Formula	Symmetry	Functional	Cell volume per atom [A^3/atom]	experimental value
In1 Te1	P63/mmc, No. 194	PET-OMat-S+D3(BJ) (machine-learned potential)	35.5	In1 Te1 (Fm-3m): volume 29.22 Å³/atom (diffraction)
H2 Li2 Pt1	I4/mmm, No. 139	PET-OMat-S (machine-learned potential)	10.0	-
As3 Mg2 Sn2	R3m, No. 160	SevenNet-l3i5 (machine-learned potential)	23.9	-
Au1 Ga1 S1 Te1	R3m, No. 160	CHGNet 0.3.0 (machine-learned potential)	26.4	-
Ag1 Au1 Pt1	C2/c, No. 15	r²SCAN	16.6	-
Pb3Cd2SeTe4	R-3m	MACE-MPA-0 (machine-learned potential)	31.6	-
ordered GaTe0.5Se0.5	P-6m2, No. 187	PBE+D3	27.9	-
ordered LiBr0.5Cl0.5	P4/mmm, No. 123	r²SCAN	18.7	-
ordered Mg0.25Cd0.75O	Cmc21, No. 36	MACE-MPA-0 (machine-learned potential)	15.6	-
Sn	I41/amd, No. 141	rVV10	37.3	Sn (I4/mmm): volume 29.51 Å³/atom (diffraction)
As1 B1 Ga1 N1	P-6m2, No. 187	optB88-vdW	16.7	-
Al2 S3	R-3c, No. 167	LDA	16.9	-
Ca1 Cu1 P1	P63/mmc, No. 194	PBEsol	17.9	-
In1 Li2 Pd1	F-43m, No. 216	LDA	15.3	-
Ca1 Ga3 Si1	I4mm, No. 107	MACE-MPA-0 (machine-learned potential)	20.6	-
O6 Sn1 Sr2 Zr1	P4/mmm, No. 123	rigid-ion Morse (force field)	13.9	-
Al1 In1 O3	R32, No. 155	SevenNet-l3i5+D3(BJ) (machine-learned potential)	10.7	-
Ni1 Pt1 Sn2	Pnnm, No. 58	SevenNet-l3i5 (machine-learned potential)	19.3	-
Ga4TeSe2S	P2/m	PBE+D3(BJ)	25.3	-
ordered InSb0.5As0.5	P-4m2, No. 115	PET-OMat-S (machine-learned potential)	33.0	-
ordered Hf0.5Zr0.5O2	P21/c, No. 14	SevenNet-0 (machine-learned potential)	13.0	-
zinc-blende GaP	-	PET-MAD-S 1.6+D3(BJ) (machine-learned potential)	19.9	volume 20.24 Å³/atom (diffraction)
F4 V1	P21/c, No. 14	r2SCAN+D3(BJ)	12.1	volume 12.83 Å³/atom (diffraction)
ordered InAs0.5P0.5	P-4m2, No. 115	GFN1-xTB (tight binding)	27.3	-